At the PBEsol level, Na2AgCuTe2 [P-6m2, hexagonal] (remark: doubtful: the gap is so narrow that the bands may be inverted) shows a hole mass (harmonic mean over directions) of 0.089 m_e.
According to PBEsol, Pb2CaNSb [P4/mmm] has a density of states within about 0.2 eV of the Fermi level of 0.377 states/eV per atom.
At the EAM (force field) level, Au3Cu7 [C2/m, monoclinic] (-1.2% strain applied along the [100] axis) shows a volume of 13.2 Å³/atom.
At the PET-MAD-S 1.6 (machine-learned potential) level, YRu3Si2 [P6/mmm, hexagonal] ((10-10)-plane biaxial strain: +2%, cell clamped out of plane) shows an energy relative to the unstrained cell of 17.27 meV/atom and a mean in-plane stress, positive in tension of 8.407 GPa.
According to SCAN, Al2GaP2As [I4mm, tetragonal] (ε_biax = +1.5% in the (110) plane) has a density of states within about 0.2 eV of the Fermi level of 0.400 states/eV per atom.
At the PBEsol level, BeCd5S6 [P3m1, trigonal] shows a mean electron mass of 0.15 m_e.
According to PET-OMat-S+D3(BJ) (machine-learned potential), Sn3GeO8 [Pmmm] (-0.5% biaxial strain in the (010) plane) has a volume of 11.7 Å³/atom.
According to HSE06, Pb3STeSe [C2/m, monoclinic] (ε_biax = -2.4% in the (100) plane) has a theoretical smallest direct gap of 0.833 eV, a hole mass (harmonic mean over directions) of 0.130 m_e, an energy relative to the unstrained cell of 7.504 meV/atom and a mean in-plane stress, positive in tension of -1.707 GPa.
At the SevenNet-l3i5 (machine-learned potential) level, ZrNi2Si [P6_3/mmc, hexagonal] shows a bulk modulus of 171 GPa.
At the SevenNet-l3i5 (machine-learned potential) level, PbRhF6 [R-3] shows a bulk modulus of 18 GPa.
According to evGW0@r2SCAN, Cs2La2TeSe3 [P3m1, trigonal] ((11-20)-plane biaxial strain: +3%, cell clamped out of plane) has a theoretical band gap of 2.94 eV.
At the rMS-RPBEl level, Nb4Co3Ni3Ga2 [Pm, monoclinic] (remark: doubtful: it includes the strain energy of another functional's geometry) shows an energy of formation of -0.31 eV/atom.
At the PET-OMat-S (machine-learned potential) level, VHg5Ag2 [I4/mmm, tetragonal] shows a lowest optical phonon at the zone centre (negative if imaginary) of 32.11 cm⁻¹.
At the MACE-MPA-0 (machine-learned potential) level, Co4RuNiAl2 [Cmmm, orthorhombic] shows an energy of formation of -0.20 eV/atom.
According to r²SCAN, Fe7Ga3 [C2/m, monoclinic] has a theoretical band gap of 0.00 eV.
At the r²SCAN level, 33R-SiC [R3m] (+1.2% biaxial strain in the (10-10) plane) shows a mean electron mass of 0.47 m_e. Experiment gives unstrained SiC (α, P63mc) an electron mass of 0.6 m_e (averaged effective mass).
According to MACE-MPA-0 (machine-learned potential), NaCl-type NpSb has a volume of 30.2 Å³/atom. In the lab, NpSb (Fm-3m) shows a volume of 30.58 Å³/atom (diffraction).
At the rev-vdW-DF2 level, TiPt2S5Se [Cm, monoclinic] (-0.75% strain applied along the [100] axis) shows a volume of 19.1 Å³/atom.
At the MACE-MPA-0 (machine-learned potential) level, Pd4CuIn [F-43m] shows an energy of formation of 0.00 eV/atom.
According to GAM, La4BiS7 [P-4m2, tetragonal] (remark: doubtful: it includes the strain energy of another functional's geometry) has an energy of formation of -1.37 eV/atom.
According to HSE06, ZnN6 [C2] (-3% biaxial strain in the (001) plane, other dimensions held) (remark: doubtful) has a mean electron mass of 1.29 m_e.
According to HSE06, La2Zr2O7 [C2/m, monoclinic] (ε_biax = +1.5% in the (001) plane) has a theoretical smallest direct gap of 5.706 eV, an energy relative to the unstrained cell of 3.736 meV/atom and a mean in-plane stress, positive in tension of 2.289 GPa.
According to GFN1-xTB (tight binding), Pd7Ag [Fm-3m, cubic] has a volume of 16.2 Å³/atom.
According to HSE06+D3, C8H12S4 [P-1, triclinic] (under 4.5 GPa) has a lattice constant a of 6.137 Å, a lattice constant b of 5.991 Å, a lattice constant c of 6.750 Å, a density of 1.820 g/cm³, a mean distance to the nearest neighbour of 1.245 Å and a shortest distance from C to its first shell of neighbours of 1.086 Å.
According to PBEsol, Li5MnPt6 [Immm, orthorhombic] (alternating spin-up and spin-down (001) planes) has a density of 12.99 g/cm³ and a mean distance to the nearest neighbour of 2.607 Å.
According to r2SCAN+rVV10, SnAsSe [Pnna, orthorhombic] has a volume of 29.2 Å³/atom.
According to WC, ZrHfSi [I4/mmm, tetragonal] (using the ZrTiSi cell parameters) has a density of states within about 0.2 eV of the Fermi level of 0.488 states/eV per atom.
According to rVV10, SiH3F [P2_1/c, monoclinic] (strained +1.5% in shear between [001] and [010]) has an energy relative to the unstrained cell of 0.022 meV/atom and a shear stress of 0.037 GPa.
According to PBEsol, Yb2Eu2Bi2O [I4/mmm, tetragonal] (ε_biax = +4.5% in the (001) plane) (remark: doubtful: the average over energy may be far from the value at the Fermi level itself, and can even change the other way) has a density of states within about 0.2 eV of the Fermi level of 1.348 states/eV per atom.
At the r²SCAN level, HfWTi2Si4 [Pmm2, orthorhombic] (under 6 GPa) shows a density of states within about 0.2 eV of the Fermi level of 0.407 states/eV per atom.
According to PBEsol, Ga4Al3InAs6Bi2 [Cm, monoclinic] has an energy of formation of -0.18 eV/atom.
At the r2SCAN+D3(BJ) level, W3VS6Se2 [P3m1] shows a net moment of 0.08 μB/atom.